First-principles data

Ni3Sn (space group I4/mmm, no. 139), -2% (110) biaxial strain; DFT (PBEsol); V/N 12.2 Å³ per atom [expt.: unstrained Ni3Sn (Fm-3m): volume = 13.37 Å³/atom (diffraction)]
Ti2Ru3PtAl2 (space group P4/mmm, no. 123); optB88-vdW; V/N 14.5 Å³ per atom
Cu10CoNi (space group I4/mmm, no. 139); PET-OMat-S (machine-learned potential); V/N 11.6 Å³ per atom
B2 NiAl (space group Pm-3m, no. 221); DFT (PBEsol); V/N 11.7 Å³ per atom [expt.: volume = 11.96 Å³/atom (diffraction)]